PET-OMat-S (machine-learned potential) predicts that the Au-In-Ag compound Au<sub>3</sub>In<sub>2</sub>Ag (#12) has a volume of 20 Å³ per atom.
PBEsol predicts that alpha-Si<sub>3</sub>N<sub>4</sub> (uniaxial strain ε = -1% along [11-20]) has a volume of 10 Å³ per atom. When unstrained Si3N4 (P31c) is measured, the volume is 10.49 Å³/atom (diffraction).
PBE predicts that Hf<sub>2</sub>ZrNbO<sub>8</sub> (hafnium zirconium niobium oxide) (#25) ((010) plane strained biaxially by +1.2%) has a volume of 11 Å³ per atom.
GFN1-xTB (tight binding) gives WMoS<sub>3</sub>Se (#156) a volume of 18 Å³ per atom.
PBEsol predicts that Mn<sub>2</sub>ReCSn (#123) ((001) plane strained biaxially by -0.5%) has a volume of 12 Å³ per atom.
LDA gives wurtzite GaN (#186) a volume of 11 Å³ per atom. In the lab, GaN (P63mc) shows a volume of 11.52 Å³/atom (diffraction).
PBEsol predicts that ferroelectric orthorhombic ZrO<sub>2</sub> ((001) plane strained biaxially by -1%) has a volume of 11 Å³ per atom. When unstrained ZrO2 (Pca21) is measured, the volume is 11.28 Å³/atom (diffraction).
PET-OMAD-S (machine-learned potential) gives TaWMo<sub>2</sub>N<sub>4</sub> (tantalum tungsten molybdenum nitride) (#25) a volume of 10 Å³ per atom.
PBE+D4 gives orthorhombic ordered Cd$_{0.5}$Hg$_{0.5}$Se$_{0.25}$S$_{0.25}$Te$_{0.5}$ (Pmm2, orthorhombic) (-1.5% biaxial strain in the (010) plane) a volume of 31 Å³ per atom.
PW91 gives the Pt-Au compound PtAu (#187) a volume of 17 Å³ per atom.
MACE-MPA-0 (machine-learned potential) predicts that orthorhombic ordered Ba$_{0.5}$Sr$_{0.5}$HfO$_{3}$ (Amm2, #38) has a volume of 14 Å³ per atom.
PET-MAD-S 1.6 (machine-learned potential) predicts that beta-tin Ge has a volume of 19 Å³ per atom. Experimentally, Ge (Fd-3m) has a volume of 22.64 Å³/atom (298 K, diffraction).